We ran GGA-PBEsol on Mg2ScSbO6 (space group No. 146) and found that its elastic constant C13 is 101.8 GPa, its elastic constant C33 is 266.7 GPa, its elastic constant C44 is 97.10 GPa, its Poisson's ratio (Hill average) is 0.266, its longitudinal speed of sound in a polycrystal is 7.851 km/s and its transverse speed of sound in a polycrystal is 4.430 km/s.
We ran HSE on ScPtAg2 (space group No. 123) and found that its elastic constant C13 is 91.05 GPa, its elastic constant C33 is 129.6 GPa, its elastic constant C44 is 23.50 GPa, its Poisson's ratio (Hill average) is 0.405, its longitudinal speed of sound in a polycrystal is 3.691 km/s and its transverse speed of sound in a polycrystal is 1.477 km/s.
When YSb2O4Cl (space group No. 123) is calculated with GGA-PBEsol, the elastic constant C13 is 35.59 GPa, the elastic constant C33 is 103.7 GPa, the elastic constant C44 is 27.83 GPa, the Poisson's ratio (Hill average) is 0.270, the longitudinal speed of sound in a polycrystal is 5.027 km/s and the transverse speed of sound in a polycrystal is 2.821 km/s.
When alpha-CW2 (space group No. 164) is calculated with HSE, the elastic constant C13 is 255.4 GPa, the elastic constant C33 is 590.7 GPa, the elastic constant C44 is 186.7 GPa, the Poisson's ratio (Hill average) is 0.277, the longitudinal speed of sound in a polycrystal is 5.888 km/s and the transverse speed of sound in a polycrystal is 3.268 km/s. In the lab, CW2 (P-31m) shows a Poisson's ratio of 0.286 (polycrystal).
We ran r²SCAN on Lu3Co2Zn (space group No. 123) and found that its elastic constant C13 is 54.01 GPa, its elastic constant C33 is 124.9 GPa, its elastic constant C44 is 55.13 GPa, its largest spin moment on one atom is 1.240 μB, its Poisson's ratio (Hill average) is 0.243 and its longitudinal speed of sound in a polycrystal is 3.776 km/s.
When ScB6As7 (space group No. 146) is calculated with r²SCAN, the elastic constant C13 is 68.81 GPa, the elastic constant C33 is 249.2 GPa, the elastic constant C44 is 51.60 GPa, the Poisson's ratio (Hill average) is 0.278, the longitudinal speed of sound in a polycrystal is 6.259 km/s and the transverse speed of sound in a polycrystal is 3.471 km/s.
When MgCdTe2 (space group No. 123) is calculated with HSE, the elastic constant C13 is 33.09 GPa, the elastic constant C33 is 91.91 GPa, the elastic constant C44 is 26.63 GPa, the Poisson's ratio (Hill average) is 0.275, the longitudinal speed of sound in a polycrystal is 3.854 km/s and the transverse speed of sound in a polycrystal is 2.146 km/s.
We ran r2SCAN+D3(BJ) on tungsten disulfide (WS2) (space group No. 166) and found that its elastic constant C13 is 15.64 GPa, its elastic constant C33 is 64.36 GPa, its elastic constant C44 is 17.63 GPa and its Poisson's ratio (Hill average) is 0.177.
We ran r²SCAN on V8FeCoZn2 (space group No. 139) (remark: doubtful) and found that its elastic constant C13 is 119.3 GPa, its elastic constant C33 is 211.4 GPa, its elastic constant C44 is 88.49 GPa, its largest spin moment on one atom is 1.662 μB, its Poisson's ratio (Hill average) is 0.309 and its longitudinal speed of sound in a polycrystal is 6.026 km/s.
We ran r²SCAN on MoCo7 (space group No. 187) (remark: doubtful) and found that its elastic constant C13 is 134.9 GPa, its elastic constant C33 is 256.0 GPa, its elastic constant C44 is 91.20 GPa, its largest spin moment on one atom is 2.018 μB, its orbital moment of the most magnetic element is 0.072 μB and its Poisson's ratio (Hill average) is 0.321.
We ran HSE on BaSrSTe (space group No. 160) and found that its elastic constant C13 is 26.75 GPa, its elastic constant C33 is 63.48 GPa, its elastic constant C44 is 30.09 GPa, its Poisson's ratio (Hill average) is 0.249, its longitudinal speed of sound in a polycrystal is 3.899 km/s and its transverse speed of sound in a polycrystal is 2.253 km/s.
When Cs3Ag2I (space group P4/mmm) is calculated with vdW-DF2, the elastic constant C13 is 5.36 GPa, the elastic constant C33 is 17.82 GPa, the elastic constant C44 is 5.25 GPa, the Poisson's ratio (Hill average) is 0.253, the longitudinal speed of sound in a polycrystal is 2.053 km/s and the transverse speed of sound in a polycrystal is 1.181 km/s.
We ran r²SCAN on Be2Zn2STe3 (space group R3m) and found that its elastic constant C13 is 30.18 GPa, its elastic constant C33 is 126.5 GPa, its elastic constant C44 is 30.28 GPa, its Poisson's ratio (Hill average) is 0.255, its longitudinal speed of sound in a polycrystal is 4.586 km/s and its transverse speed of sound in a polycrystal is 2.629 km/s.
When lutetium niobate (LuNbO4) (space group No. 141) is calculated with GGA-PBEsol, the elastic constant C13 is 90.35 GPa, the elastic constant C33 is 269.3 GPa, the elastic constant C44 is 20.37 GPa, the Poisson's ratio (Hill average) is 0.377, the longitudinal speed of sound in a polycrystal is 5.424 km/s and the transverse speed of sound in a polycrystal is 2.412 km/s.
When SrAl2 (space group No. 191) is calculated with GGA-PBEsol, the elastic constant C13 is 31.84 GPa, the elastic constant C33 is 23.80 GPa, the elastic constant C44 is 40.04 GPa, the Poisson's ratio (Hill average) is 0.194, the longitudinal speed of sound in a polycrystal is 4.817 km/s and the transverse speed of sound in a polycrystal is 2.967 km/s.
We ran r²SCAN on La2ScTe (space group No. 166) and found that its elastic constant C13 is 28.00 GPa, its elastic constant C33 is 65.95 GPa, its elastic constant C44 is 29.74 GPa, its Poisson's ratio (Hill average) is 0.280, its longitudinal speed of sound in a polycrystal is 3.461 km/s and its transverse speed of sound in a polycrystal is 1.912 km/s.
We ran GGA-PBEsol on NbMnPd6 (space group No. 123) and found that its elastic constant C13 is 161.4 GPa, its elastic constant C33 is 293.3 GPa, its elastic constant C44 is 125.2 GPa, its largest spin moment on one atom is 4.053 μB, its Poisson's ratio (Hill average) is 0.302 and its longitudinal speed of sound in a polycrystal is 5.407 km/s.
We ran HSE12s on ZnCu2Ag (space group No. 123) and found that its elastic constant C13 is 87.95 GPa, its elastic constant C33 is 122.8 GPa, its elastic constant C44 is 58.50 GPa, its Poisson's ratio (Hill average) is 0.335, its longitudinal speed of sound in a polycrystal is 4.111 km/s and its transverse speed of sound in a polycrystal is 2.046 km/s.
We ran r²SCAN on CeRuAsO (space group No. 129) and found that its elastic constant C13 is 73.03 GPa, its elastic constant C33 is 107.0 GPa, its elastic constant C44 is 49.92 GPa, its largest spin moment on one atom is 0.725 μB, its Poisson's ratio (Hill average) is 0.273 and its longitudinal speed of sound in a polycrystal is 4.752 km/s.
We ran rVV10 on VMo3S7Se (space group P3m1) and found that its elastic constant C13 is 13.34 GPa, its elastic constant C33 is 55.16 GPa, its elastic constant C44 is 12.21 GPa, its largest spin moment on one atom is 0.790 μB and its Poisson's ratio (Hill average) is 0.252.
We ran GGA-PBEsol on CrPd5Cu2 (space group I4/mmm) (on the lattice of CrNi5Cu2) and found that its elastic constant C13 is 502.1 GPa, its elastic constant C33 is 655.3 GPa, its elastic constant C44 is 258.1 GPa, its largest spin moment on one atom is 1.812 μB, its Poisson's ratio (Hill average) is 0.359 and its longitudinal speed of sound in a polycrystal is 7.617 km/s.
We ran DFT-LDA on Fe2CuAlC (space group No. 123) and found that its elastic constant C13 is 110.6 GPa, its elastic constant C33 is 417.3 GPa, its elastic constant C44 is 53.43 GPa, its largest spin moment on one atom is 0.399 μB, its magnetocrystalline anisotropy (positive for an easy axis) is 0.020 meV/atom and its magnetocrystalline anisotropy per volume (positive for an easy axis) is 0.320 MJ/m³.
We ran r²SCAN on CdZn2SeTe2 (space group No. 156) and found that its elastic constant C13 is 30.86 GPa, its elastic constant C33 is 94.15 GPa, its elastic constant C44 is 18.25 GPa, its Poisson's ratio (Hill average) is 0.313, its longitudinal speed of sound in a polycrystal is 3.696 km/s and its transverse speed of sound in a polycrystal is 1.927 km/s.
We ran r²SCAN on PrAgAl3 (space group No. 107) and found that its elastic constant C13 is 58.35 GPa, its elastic constant C33 is 115.6 GPa, its elastic constant C44 is 53.16 GPa, its largest spin moment on one atom is 2.185 μB, its Poisson's ratio (Hill average) is 0.252 and its longitudinal speed of sound in a polycrystal is 5.068 km/s.
When Fe5BGe2 (space group No. 140) (on the lattice of Fe5BSi2) is calculated with r²SCAN, the elastic constant C13 is 154.5 GPa, the elastic constant C33 is 393.5 GPa, the elastic constant C44 is 84.68 GPa, the largest spin moment on one atom is 2.300 μB, the Poisson's ratio (Hill average) is 0.321 and the longitudinal speed of sound in a polycrystal is 6.691 km/s.
We ran r²SCAN on SrZnGe2O6 (space group No. 148) and found that its elastic constant C13 is 35.50 GPa, its elastic constant C33 is 189.8 GPa, its elastic constant C44 is 26.69 GPa, its Poisson's ratio (Hill average) is 0.295, its longitudinal speed of sound in a polycrystal is 6.221 km/s and its transverse speed of sound in a polycrystal is 3.357 km/s.
We ran PBEsol+U on Zn2SeO (space group P-4m2) and found that its elastic constant C13 is 77.30 GPa, its elastic constant C33 is 106.8 GPa, its elastic constant C44 is 39.66 GPa, its Poisson's ratio (Hill average) is 0.332, its longitudinal speed of sound in a polycrystal is 4.869 km/s and its transverse speed of sound in a polycrystal is 2.444 km/s.
When CrPt12Zn3 (space group No. 123) is calculated with GGA-PBEsol, the elastic constant C13 is 207.7 GPa, the elastic constant C33 is 335.7 GPa, the elastic constant C44 is 119.7 GPa, the largest spin moment on one atom is 2.191 μB, the Poisson's ratio (Hill average) is 0.332 and the longitudinal speed of sound in a polycrystal is 4.508 km/s.
When CsRbPdSi2 (space group No. 156) is calculated with r²SCAN, the elastic constant C13 is 2.59 GPa, the elastic constant C33 is 152.8 GPa, the elastic constant C44 is 1.48 GPa and the Poisson's ratio (Hill average) is 0.319.
When LiCd2GaSe4 (space group No. 82) is calculated with DFT-LDA, the elastic constant C13 is 41.92 GPa, the elastic constant C33 is 62.37 GPa, the elastic constant C44 is 21.24 GPa, the Poisson's ratio (Hill average) is 0.350, the longitudinal speed of sound in a polycrystal is 3.732 km/s and the transverse speed of sound in a polycrystal is 1.795 km/s.
When FeCo4Zn2Sn (space group No. 123) is calculated with DFT-LDA, the elastic constant C13 is 191.0 GPa, the elastic constant C33 is 243.0 GPa, the elastic constant C44 is 138.4 GPa, the largest spin moment on one atom is 2.661 μB, the magnetocrystalline anisotropy (positive for an easy axis) is -0.022 meV/atom and the magnetocrystalline anisotropy per volume (positive for an easy axis) is -0.305 MJ/m³.
We ran HSE on Pb4MgS2Se3 (space group R-3m) and found that its elastic constant C13 is 41.39 GPa, its elastic constant C33 is 88.46 GPa, its elastic constant C44 is 40.38 GPa, its Poisson's ratio (Hill average) is 0.277, its longitudinal speed of sound in a polycrystal is 3.627 km/s and its transverse speed of sound in a polycrystal is 2.014 km/s.